Crystal & Space group & System & Method & Remark & Result & measured \\
\hline
TaMo$_{2}$ & Fd-3m, #227 & lattice parameters set to TaV$_{2}$ values & DFT-PBEsol & - & calculated band gap 0.0 eV & - \\
sphalerite ZnTe & - & - & DFT-PBEsol & - & volume 28 Å³/atom & volume = 28.22 Å³/atom (diffraction) \\
SeS & P1 & - & HSE06+D3 & doubtful & hole mass (harmonic mean over directions) 0.781 m_e & - \\
Ge$_{7}$Se$_{6}$Te & C2/m, #12 & at p = 1.5 GPa & DFT-PBEsol & - & volume 22 Å³/atom & - \\
FePt$_{2}$Ni & P4/mmm, #123 & - & HISS & - & net moment 1.4 μB/atom & - \\
CaLaZn & I4mm & - & rMS-RPBEl & - & density of states within about 0.2 eV of the Fermi level 0.930 states/eV per atom; mean Fermi velocity 2.565 10⁵ m/s & - \\
Ba2RuCdN & P4/mmm & on the lattice of Ba2RuZnN & DFT (LDA) & - & density of states within about 0.2 eV of the Fermi level 0.526 states/eV per atom & - \\
HgB$_{2}$C$_{8}$N$_{8}$ & P-3m1, #164 & at p = 1.5 GPa & r²SCAN+rVV10 & - & mean electron mass 1.20 m_e & - \\
Cs3SbF6 & R3 & on the lattice of Rb3SbF6 & DFT-HSE06 & - & mean distance to the nearest neighbour 2.353 Å; mean distance from the Cs site to its 6 nearest neighbours 2.911 Å & - \\
TaTiMoPd & P4mm & on the lattice of HfTiMoPd & DFT (LDA) & - & density of states within about 0.2 eV of the Fermi level 0.839 states/eV per atom; mean Fermi velocity 3.353 10⁵ m/s & - \\
K$_{2}$CdCl$_{2}$Br$_{2}$ & I4/mmm, #139 & - & DD-RSH-CAM & - & calculated smallest direct gap 5.885 eV & - \\
AgCu2AsSe4 & I-42m & - & SevenNet-l3i5 (machine-learned potential) & - & bulk modulus 52 GPa & - \\
NbTa$_{2}$Fe$_{3}$ & P4/mmm, #123 & - & DFT-r2SCAN & - & volume 14 Å³/atom & - \\
Hf$_{7}$AlC$_{2}$N$_{2}$ & Pmm2, #25 & at p = 4 GPa & DFT-r2SCAN & - & lattice constant a 3.247 Å; lattice constant b 7.537 Å; lattice constant c 7.323 Å; density 12.31 g/cm³; mean distance to the nearest neighbour 2.167 Å; shortest distance from Hf to its first shell of neighbours 2.164 Å & - \\
Pb$_{2}$BiNbO$_{6}$ & C2/m, #12 & - & DFT-r2SCAN & - & calculated band gap 2.1 eV & - \\
Sn2Ge9Si5 & R3m & - & PET-OMat-S (machine-learned potential) & - & volume 24 Å³/atom & - \\
TaCoGe & P-43m, #215 & - & DFT-PBEsol & - & energy of formation -0.2 eV/atom & - \\
Sc$_{5}$Co$_{4}$Pb & P4/mmm, #123 & - & DFT-r2SCAN & - & calculated band gap 0.0 eV & - \\
Gd$_{3}$InO & Pm-3m, #221 & - & DFT-PBEsol & - & lattice constant a 4.777 Å; density 9.179 g/cm³; mean distance to the nearest neighbour 2.586 Å & - \\
Pt$_{2}$NiAg$_{3}$ & C2/m, #12 & - & DFT-HSE06 & - & density of states within about 0.2 eV of the Fermi level 0.403 states/eV per atom & - \\
InSeO3F & P-1, triclinic & - & MS-B86bl & - & calculated band gap 3.5 eV & - \\
UAuP$_{2}$ & I4/mmm, #139 & - & DFT (LDA) & - & density of states within about 0.2 eV of the Fermi level 1.360 states/eV per atom & - \\
MnFe$_{4}$Co$_{2}$Ni & I4/mmm, #139 & - & DFT-r2SCAN & - & net moment 2.4 μB/atom & - \\
WMo3S2Te6 & Imm2 & - & MS2 & - & mean electron mass 0.61 m_e & - \\